Computed values

GaAlSb2 (space group R-3m) by DFT (LDA) => E_f 0.02 eV/atom
InScN2 (space group R-3m, rhombohedral) by MACE-MPA-0 (machine-learned potential) => V/N 12.2 Å³ per atom
cubic indium phosphide (space group F-43m, cubic), at 6 GPa by GFN1-xTB (tight binding) => V/N 24.8 Å³ per atom [lab value: InP (F-43m) at ambient pressure: volume = 25.03 Å³/atom (diffraction)]
GaBP2 (space group P-4m2, tetragonal), (001) biaxial strain, ε = +2% by HSE06@PBE => calculated bandgap 1.32 eV